Ca2SiO4 (P21/c): calculated and measured properties

### Volume
| source | value | notes |
|---|---|---|
| DFT (r2SCAN) | 12.34 Å³/atom | calculated |
| expt. | 14.02 Å³/atom | 298 K, diffraction |